First-principles data

Zn2SeS (R3m), Se 3d core level, reference: 2H-NbSe2, in space group 194 by DFT-r2SCAN -> VBM-referenced binding energy (BE) 53.43 eV, core-electron binding energy shift (ΔCEBE) 0.33 eV, initial-state term of the binding energy shift ΔEB -0.54 eV, final-state part of the XPS binding energy shift 0.87 eV
PtSeS (C2/m) by r2SCAN+rVV10 -> mean Pt on-site force constant 329 N/m, mean Se on-site force constant 158 N/m, mean S on-site force constant 174 N/m
stannite CuZn2GaS4, mobile holes (h⁺) by HSE06 + spin-orbit coupling -> S (900 K, doping 1e+18 cm⁻³) 756 μV/K, S (900 K, doping 1e+19 cm⁻³) 558 μV/K, S (900 K, doping 1e+20 cm⁻³) 362 μV/K, S (900 K, doping 1e+21 cm⁻³) 178 μV/K
BaAs2O6 (P-31m, trigonal), at 600 K by DFT-r2SCAN -> lattice thermal conductivity (κl) along [100] 6.8 W/(m·K), lattice thermal conductivity along the b axis 6.8 W/(m·K), lattice thermal conductivity along the c axis 2.6 W/(m·K)
CuHg2InS4 (Pmn21), electrons by r2SCAN + spin-orbit coupling (remark: The undoped crystal's own electrons and holes change the coefficient by 10 μV/K or more up to 10¹⁸ per cm³ at 300 K, up to 10¹⁹ at 600 K and up to 10¹⁹ at 900 K, and the second set's often at heavier doping and lower temperature too. Those values hang on the gap, and on giving electrons and holes the same relaxation time. r2SCAN usually makes a gap too narrow. HSE06 gives these bands a gap of 0.73 eV) -> S (300 K, doping 1e+18 cm⁻³) -84 μV/K, S (300 K, doping 1e+19 cm⁻³) -50 μV/K
Na2ZnO2 (P2_1/c, monoclinic) by DFT-r2SCAN (remark: without LO-TO splitting) -> highest Γ-point phonon frequency 607 cm^-1
SrH2 (P6_3/mmc, hexagonal), mobile holes (h⁺) by HSE06 + spin-orbit coupling -> S (600 K, doping 1e+18 cm⁻³) 500 μV/K, S (600 K, doping 1e+19 cm⁻³) 304 μV/K, S (600 K, doping 1e+20 cm⁻³) 124 μV/K
BaS2 (C2/c), holes by r2SCAN + spin-orbit coupling -> S (300 K, doping 1e+18 cm⁻³) 681 μV/K, S (300 K, doping 1e+19 cm⁻³) 483 μV/K, S (300 K, doping 1e+20 cm⁻³) 288 μV/K, S (300 K, doping 1e+21 cm⁻³) 116 μV/K
Ca2SnGe2 (P4/mbm, tetragonal) by DFT-r2SCAN -> superconducting gap parameter Δ 0.23 meV, relative variation of the superconducting energy gap Δ 48 %, London length λL 59 nm, coherence length 390 nm, electronic heat capacity coefficient renormalised by electron-phonon coupling 7.0 mJ/(K² mol of formula units), spin-summed density of states at the Fermi energy 0.38 per eV per atom
LaCuW2O8 (P-1, triclinic) by DFT-r2SCAN -> phonon cutoff frequency 953 cm^-1, frequency of the highest longitudinal optical (LO) mode at the Γ point 953 cm^-1, average phonon wavenumber 356 cm^-1, Debye temperature from the first moment of the phonon density of states 682 K, largest gap in the phonon spectrum 45 cm^-1, phonon zero-point energy EZP 66.1 meV per atom
Th2N2Te (I4/mmm, tetragonal), at 600 K by DFT-r2SCAN -> cubic anharmonic force as a percentage of the harmonic force at classical thermal displacements 17, four-phonon share of heat-carrying phonon scattering in per cent 21, percent of lattice heat conduction due to interband phonon tunneling 3
Cu4ZnFeGe2S8 (Amm2, orthorhombic) by r2SCAN and HSE06 (remark: signs depend on the cell's orientation) -> piezoelectric modulus e15 0.02 C/m2, piezoelectric modulus e24 -0.02 C/m2, piezoelectric modulus e31 0.05 C/m2, piezoelectric modulus e32 -0.04 C/m2, piezoelectric modulus e33 0.00 C/m2
La2WN4 (Fddd, orthorhombic), at 600 K by DFT-r2SCAN -> phonon thermal conductivity in the a direction inside one 100 nm grain 2.2 W/(m·K), intragranular κ_lat along the b axis (grain size 100 nm) 2.5 W/(m·K), phonon thermal conductivity in the c direction inside one 100 nm grain 2.5 W/(m·K)
Sr3TbRhO6 (R-3c, rhombohedral) by DFT-r2SCAN -> F_vib including zero-point energy at 50 K 53 meV per atom, F_vib including zero-point energy at 100 K 51 meV per atom, F_vib including zero-point energy at 200 K 40 meV per atom, F_vib including zero-point energy at 298 K 20 meV per atom, F_vib including zero-point energy at 600 K -80 meV per atom, F_vib including zero-point energy at 1000 K -269 meV per atom
GaSb by r2SCAN and r2SCAN+rVV10 -> optical dielectric constant 15.2, ε_ion 1.09, refr. index 3.90, double refraction 0.000, normal-incidence reflectivity from ε∞ 0.350, electronic polarisability 11.2 Å³ per formula unit [experiment: electronic permittivity = 14.44, refractive index = 3.82 (zincblende, 298 K)]
In2S3 (Cm, monoclinic) by r2SCAN+rVV10 and r2SCAN -> position of the strongest Raman peak 148 cm^-1, integrated intensity of the strongest Raman line as a percentage of the total 35, absolute Raman scattering efficiency of the strongest line 3600 ×10⁻⁹ per cm per sr, differential Raman cross section per unit volume summed over all lines 10000 ×10⁻⁹ per cm per sr, orientationally averaged clamped-ion permittivity 6.85 [experiment: In2S3 (I41/amd): electronic permittivity = 6.5]